First-principles data

1. HfNb4C2N3 (R3m), +0.8% biaxial strain in the (0001) plane: PET-OMat-S (machine-learned potential) atomic volume 11.5 Å^3/atom
2. In8Te4Se3S, sheet: DFT-PBEsol electron effective mass 0.18 m_e
3. indium gallium aluminum antimonide InGaAlSb3 (P3m1): hybrid DFT (HSE06) computed E_g (direct) 0.435 eV
4. S5 Se3 Sn3 Ti1 (P3m1): PET-OMAD-S+D3(BJ) (machine-learned potential) bulk elastic modulus 46 GPa
5. indium gallium aluminum phosphide In3Ga2AlP6 (Cm), ε_[100] = +2%, uniaxial: DFT-PBEsol directional harmonic mean hole mass ⟨1/m_h*⟩⁻¹ 0.189 m_e, strain energy E_s 3.384 meV atom⁻¹, uniaxial stress (tension positive) 2.436 GPa
6. Ge1 Ni1 Pt1 Si1 (Pmn21), ε_[010] = +3%, uniaxial: SevenNet-0 (machine-learned potential) atomic volume 14.5 Å^3/atom
7. As2 Ga1 In2 Sb1 (Imm2): SevenNet-0 (machine-learned potential) lowest zone-center optical phonon frequency (negative if imaginary) 56.91 cm^-1
8. HfTiN (Cmmm), -1% biaxial strain in the (100) plane: optB88-vdW DOS within ~0.2 eV of E_F 0.465 states/eV per atom, strain energy E_s 3.866 meV atom⁻¹, average of the two in-plane principal stresses (tension taken as positive) -4.745 GPa
9. cesium indium oxide CsInO2 (P63/mmc): HSE06@PBE computed band-gap energy 3.60 eV
10. cadmium manganese telluride CdMnTe2 (R3m): DFT-PBEsol (remark: not the ground state) computed band-gap energy 0.16 eV [lab value: CdMnTe2 (alloy, F-43m): band gap 2.1 eV (293 K, optical absorption edge)]
11. ordered W0.5Mo0.5O3 (Fm-3m): DFT-PBE (remark: doubtful: the gap is so narrow that the bands may be inverted) directional harmonic mean hole mass ⟨1/m_h*⟩⁻¹ 1.742 m_e
12. ordered Ge0.25Si0.75 (P2/m), ε_[100] = +1%, uniaxial: DFT-PBE strain energy E_s 1.196 meV atom⁻¹, uniaxial stress (tension positive) 1.801 GPa